Simulation summary

When unstrained Ni3Fe (Cu3Au type, Pm-3m) is measured, the saturation moment per atom is 1.2 μB (ordered, approximate). HSE06 gives L12 Ni3Fe (Pm-3m) (-3% uniaxial strain along [110], other dimensions held) a net magnetic moment of 1.52 μB per atom.
MACE-MPA-0 (machine-learned potential) gives Ca2HfVN4 (P2/m, No. 10) a bulk modulus of 172 GPa.
r2SCAN gives Li2ScTlS2Se2 (P1, No. 1) (-2.25% uniaxial deformation along [010]) a theoretical band gap of 1.84 eV.
r2SCAN predicts that TiS (P6_3/mmc, No. 194) has a lowest optical phonon at the zone centre (negative if imaginary) of 244.4 cm⁻¹.
r2SCAN gives Ca2Pb3O8 (C2/m) (at 10 GPa) a volume of 14.0 Å³ per atom.
r2SCAN gives Ca5Te3SSe (Cm, No. 8) a lowest optical phonon at the zone centre (negative if imaginary) of 65.53 cm⁻¹.
r2SCAN predicts that CaHfN2 (R-3m) has an elastic constant C33 of 374.9 GPa, an elastic constant C44 of 124.7 GPa, a Poisson's ratio (Hill average) of 0.193, a longitudinal speed of sound in a polycrystal of 6.889 km/s, a transverse speed of sound in a polycrystal of 4.251 km/s and an elastic Debye temperature of 594.2 K.
LDA predicts that Cs2K2Mg4SbP3 (I4mm, No. 107) has a lowest optical phonon at the zone centre (negative if imaginary) of 47.14 cm⁻¹.
LDA gives Ni2AuCu (Cmmm, No. 65) a density of states within about 0.2 eV of the Fermi level of 1.250 states/eV per atom, a spin polarisation near the Fermi level of -19.10 % and a largest spin moment on one atom of 0.117 μB.
rVV10 predicts that TiSnPt2Se8 (P2/m) has a bulk modulus of 43 GPa.
r2SCAN predicts that Co4Zn (I4/m, No. 87) (P = 8 GPa) has a density of states within about 0.2 eV of the Fermi level of 0.678 states/eV per atom, a spin polarisation near the Fermi level of -59.58 % and a largest spin moment on one atom of 1.810 μB.
MACE-MPA-0 (machine-learned potential) predicts that LiAcSbH (P3m1) has a volume of 21.1 Å³ per atom.
r2SCAN predicts that ScIn2N3 (Imm2, No. 44) has a lattice constant a of 3.515 Å, a lattice constant b of 10.51 Å, a lattice constant c of 4.938 Å, a density of 5.766 g/cm³ and a mean distance to the nearest neighbour of 2.120 Å.
PBEsol gives AlB2-type ZrB2 (-2.4% uniaxial deformation along [1-100]) a lowest optical phonon at the zone centre (negative if imaginary) of 455.3 cm⁻¹.
LDA gives Hf2CO (I4_1/amd, No. 141) a theoretical band gap of 0.00 eV.
r2SCAN predicts that CsSiH2 (C2, No. 5) has a volume of 27.6 Å³ per atom.
r2SCAN gives BaPdAgCd (R3m, No. 160) a resistivity times mean free path, ρλ (in the basal plane) of 14.90 10⁻¹⁶ Ω m² and a resistivity times mean free path, ρλ (along c) of 31.51 10⁻¹⁶ Ω m².
PET-OMat-S (machine-learned potential) predicts that MgZnSe2 (R3m, No. 160) (P = 3 GPa) has a mean lattice thermal conductivity at 300 K of 11.53 W/(m K), a lattice thermal conductivity across the c axis at 300 K of 11.92 W/(m K), a lattice thermal conductivity along the c axis at 300 K of 10.74 W/(m K) and a mean lattice thermal conductivity at 300 K with a single isotope of each element of 12.06 W/(m K).
HISS+SOC gives KNaCd2BiAs (Imm2, No. 44) (remark: doubtful: the gap is so narrow that the bands may be crossed or inverted) a theoretical band gap of 0.03 eV.
SevenNet-0 (machine-learned potential) gives Hf4InGaN2 (P-6m2, No. 187) a volume of 16.4 Å³ per atom.
Experimentally, unstrained LaCuO2 (3-layer polytype, R-3m) has a highest zone-centre phonon of 652 cm⁻¹ (powder, Raman). PBEsol gives delafossite LaCuO2 (+2% uniaxial deformation along [11-20]) (remark: without LO-TO splitting) a highest zone-center phonon frequency of 647 cm⁻¹.
LMBJ gives K2MgH3F (Immm, No. 71) (P = 3 GPa) a theoretical band gap of 7.05 eV.
r2SCAN gives Si2GeSn (P3m1, No. 156) (P = 1.5 GPa) a lattice constant a of 4.027 Å, a lattice constant c of 6.719 Å, a density of 4.356 g/cm³, a mean distance to the nearest neighbour of 2.438 Å, a shortest distance from Ge to its first shell of neighbours of 2.389 Å and a longest distance from Ge to its first shell of neighbours of 2.547 Å.
PET-OMat-S (machine-learned potential) gives Na2AuH5 (I4mm, No. 107) a formation energy of -0.12 eV per atom.